formula & space group & case & functional & atomic volume [Å³ per atom] & experiment \\
\hline
AlTeBr & Pca2$_{1}$ & - & r²SCAN+rVV10 & 32.5 & - \\
NaTlHPO3 & C2 & - & r²SCAN+rVV10 & 14.9 & - \\
CsGeTaS5 & P-1 & - & r²SCAN+rVV10 & 25.9 & - \\
CsPbBiSe$_{3}$ & P3m1 & non-spin-polarized & r²SCAN+rVV10 & 32.2 & - \\
KTe & P6$_{3}$/mmc & - & DFT-r2SCAN & 42.1 & volume 42.70 Å³/atom (diffraction) \\
TiBeH & P4/nmm & - & DFT-r2SCAN & 9.2 & - \\
CaSn & Cmcm & - & DFT-r2SCAN & 30.3 & - \\
BaTiOF4 & Pca21 & - & DFT-r2SCAN & 15.2 & BaTiOF4 (Pbcm): volume 14.02 Å³/atom (diffraction) \\
SrPt & Pm-3m & - & DFT-r2SCAN & 24.5 & - \\
SmNbO$_{4}$ & P2$_{1}$/c & - & DFT-r2SCAN & 12.9 & - \\
2H-CuAlO$_{2}$ & - & - & DFT-HSE06 & 10.0 & volume 9.99 Å³/atom (diffraction) \\
Li$_{3}$Pd$_{4}$Pb & I4/mmm & - & DFT-r2SCAN & 15.2 & - \\
CsBi$_{2}$ClF$_{6}$ & Cmcm & - & r²SCAN+rVV10 & 18.2 & - \\
PaUCo2 & P2221 & - & DFT-r2SCAN & 16.0 & - \\
ε-NbN & P6$_{3}$/mmc & - & DFT-r2SCAN & 10.8 & NbN (Fm-3m): volume 10.50 Å³/atom (diffraction) \\
La2AcNpO8 & Cmcm & - & DFT-r2SCAN & 15.3 & - \\
CaHg$_{2}$Cl$_{6}$ & C2/m & - & r²SCAN+rVV10 & 27.4 & - \\
SrAu2Ga2 & P4/nmm & - & DFT-r2SCAN & 21.4 & - \\
CdGeO3 & R-3c & - & DFT-r2SCAN & 10.3 & CdGeO3 (C2/c): volume 12.98 Å³/atom (diffraction) \\
BiPdSe & P213 & - & r²SCAN+rVV10 & 22.5 & - \\
LaPd$_{5}$ & P6/mmm & - & DFT-PBEsol & 17.9 & volume 17.97 Å³/atom (diffraction) \\
CaSiN$_{2}$ & Cc & - & DFT-r2SCAN & 12.2 & CaSiN2 (Pbca): volume 12.11 Å³/atom (150 K, diffraction) \\
NdGaSb2 & I-42d & - & DFT-r2SCAN & 26.9 & - \\
CsRbBr$_{5}$Cl & Pmn2$_{1}$ & - & r²SCAN+rVV10 & 34.8 & - \\
Ba$_{5}$Zr$_{5}$Ge$_{2}$S$_{19}$ & C2/m & - & r²SCAN+rVV10 & 24.4 & - \\
ZnGeAsP & I2$_{1}$2$_{1}$2$_{1}$ & - & DFT-HSE06 & 21.4 & - \\
NaTi$_{2}$CO$_{2}$ & P-3m1 & - & DFT-r2SCAN & 10.4 & - \\
PbBi$_{2}$CdO$_{6}$ & R3 & - & vdW-DF3-opt2 & 15.3 & - \\
V$_{3}$Si$_{2}$ & P4/mbm & - & DFT-PBEsol & 12.8 & - \\
CaMg$_{5}$Sb$_{2}$As$_{2}$ & P-3m1 & - & r²SCAN+rVV10 & 24.5 & - \\
SrYIr4 & F-43m & - & DFT-r2SCAN & 18.4 & - \\
CsGe$_{3}$NbO$_{9}$ & R32 & - & DFT-r2SCAN & 19.1 & - \\